{"compound": "Hf3ZrN4O2", "space_group": "Amm2", "method": "HSE06", "computed smallest direct gap [eV]": 3.279}
{"compound": "NaCrSe2 (sodium chromium selenide)", "space_group": "R-3m", "method": "OFR2", "net moment [μB/atom]": 0.8, "expt.": "saturation moment per atom 0.75 μB (single crystal, in a saturating field, 2 K, SQUID magnetometry)"}
{"compound": "intermetallic PdAuAg2", "space_group": "P-3m1", "method": "PBEsol", "remark": "without LO-TO splitting", "top optical phonon [cm-1]": 217}
{"compound": "intermetallic TaW3Ir2", "space_group": "Cmmm", "system": "at the lattice parameters of TaW3Cu2", "method": "r2SCAN", "mean distance to the nearest neighbour [Å]": 2.656, "mean distance from the Ir site to its 14 nearest neighbours [Å]": 2.848}
{"compound": "NaLi2MoO4 (sodium lithium molybdenum oxide)", "space_group": "P-42c", "method": "LAK", "computed band gap [eV]": 1.0}
{"compound": "AlSb2Se", "space_group": "P-1", "system": "on the lattice of InSb2Se", "method": "HSE12s", "computed band gap [eV]": 0.9}
{"compound": "SnAs2O7", "space_group": "P63/m", "method": "PBEsol", "volume [Å³/atom]": 16}
{"compound": "ZrMo3Se2Te6", "space_group": "P3m1", "method": "vdW-DF-cx", "remark": "doubtful: it includes the strain energy of another functional's geometry", "energy of formation [eV/atom]": -0.4}
{"compound": "Sc3ZrPt2", "space_group": "P4/mmm", "method": "WC", "density of states within about 0.2 eV of the Fermi level [states/eV per atom]": 0.868}
{"compound": "FePSe", "space_group": "P21/c", "system": "+0.75% uniaxial strain parallel to [001]", "method": "SevenNet-0 (machine-learned potential)", "volume [Å³/atom]": 15}
{"compound": "C6H4BBrO2", "space_group": "C2/c", "system": "-2.25% biaxial strain in the (001) plane, other dimensions held", "method": "LDA", "mean electron mass [m_e]": 1.49}
{"compound": "NbMoC2 (niobium molybdenum carbide)", "space_group": "P-62m", "method": "HSEsol", "remark": "doubtful: the average over energy may be far from the value at the Fermi level itself, and can even change the other way", "density of states within about 0.4 eV of the Fermi level [states/eV per atom]": 0.475}
{"compound": "Ag2Zn2AlGaSe6", "space_group": "P1", "system": "-4.5% uniaxial strain parallel to [010]", "method": "MACE-MPA-0 (machine-learned potential)", "energy relative to the unstrained cell [meV/atom]": 8.272, "uniaxial stress, positive in tension [GPa]": -2.229}
{"compound": "intermetallic CaLaIrAu", "space_group": "Amm2", "method": "r2SCAN", "density of states within about 0.2 eV of the Fermi level [states/eV per atom]": 0.468, "mean Fermi velocity [10⁵ m/s]": 4.781}
{"compound": "intermetallic Ta2Mn3Al", "space_group": "P4/mmm", "system": "(110) plane strained biaxially by -3.6%", "method": "HSE06", "density of states within about 0.2 eV of the Fermi level [states/eV per atom]": 0.214, "spin polarisation near the Fermi level [%]": -57.53, "largest spin moment on one atom [μB]": 1.484}
{"compound": "SnHf2SSe5", "space_group": "Cm", "method": "LDA", "computed smallest direct gap [eV]": 0.908}
{"compound": "Pb2Hg2S3Te", "space_group": "R3m", "method": "vdW-DF", "remark": "doubtful: it includes the strain energy of another functional's geometry", "energy of formation [eV/atom]": -0.3}
{"compound": "GeSi5", "space_group": "P-3m1", "system": "+1% uniaxial strain parallel to [0001]", "method": "r2SCAN", "mean electron mass [m_e]": 0.27}
{"compound": "C2H12B2N2", "space_group": "P21/c", "method": "BEEF-vdW", "volume [Å³/atom]": 8, "expt.": "volume 7.55 Å³/atom (100 K, diffraction)"}
{"compound": "intermetallic Sc2Hf2Pd9Pt3", "space_group": "C2/m", "method": "PBEsol", "energy of formation [eV/atom]": -1.0}
{"compound": "Mo2WNi3AlGe2", "space_group": "Pm", "method": "r2SCAN", "energy of formation [eV/atom]": -0.1}
{"compound": "Hf5FeZn4", "space_group": "P4/mmm", "method": "LDA", "elastic constant C13 [GPa]": 125.5, "elastic constant C33 [GPa]": 172.2, "elastic constant C44 [GPa]": 57.64, "largest spin moment on one atom [μB]": 0.642, "magnetocrystalline anisotropy (positive for an easy axis) [meV/atom]": 0.010, "magnetocrystalline anisotropy per volume (positive for an easy axis) [MJ/m³]": 0.096}
{"compound": "In2Ga2STe3", "space_group": "P3m1", "method": "vdW-DF-cx", "mean electron mass [m_e]": 0.08}
{"compound": "In2TeSe", "space_group": "P3m1", "system": "P3m1 chemical order, 17% hetero-pairs", "method": "r2SCAN+D3(BJ)", "energy of formation [eV/atom]": -0.5}
{"compound": "CsLiO8BrCl", "space_group": "R3m", "method": "evGW0@r2SCAN", "computed smallest direct gap [eV]": 7.506, "median energy of the optical transitions [eV]": 16.27}
{"compound": "NbMoB", "space_group": "Cmcm", "method": "PBEsol", "energy of formation [eV/atom]": -0.6}
{"compound": "intermetallic TiAgAl", "space_group": "P63/mmc", "method": "PET-OMat-S (machine-learned potential)", "elastic constant C44 [GPa]": 44.26, "Poisson's ratio (Hill average)": 0.282, "longitudinal speed of sound in a polycrystal [km/s]": 5.446, "transverse speed of sound in a polycrystal [km/s]": 3.001, "elastic Debye temperature [K]": 389.1}
{"compound": "Pb3HgTe4 (lead mercury telluride)", "space_group": "P4/mmm", "system": "under an applied pressure of 2 GPa", "method": "r2SCAN", "remark": "doubtful: the average over energy may be far from the value at the Fermi level itself, and can even change the other way", "density of states within about 0.2 eV of the Fermi level [states/eV per atom]": 0.321}
{"compound": "Nb3MoAl2B2 (niobium molybdenum aluminum boride)", "space_group": "P3m1", "method": "PET-OMat-S (machine-learned potential)", "remark": "without LO-TO splitting", "top optical phonon [cm-1]": 651}
{"compound": "Mg2Sn2PAs3", "space_group": "P1", "method": "r2SCAN", "volume [Å³/atom]": 27}
{"compound": "Ca3N2 (calcium nitride)", "space_group": "P63/mmc", "method": "PBEsol", "bulk modulus [GPa]": 72}
{"compound": "LaScAl2O6 (lanthanum scandium aluminum oxide)", "space_group": "P4/mmm", "system": "+1.5% [100]/[001] shear strain", "method": "B3LYP", "computed band gap [eV]": 3.7}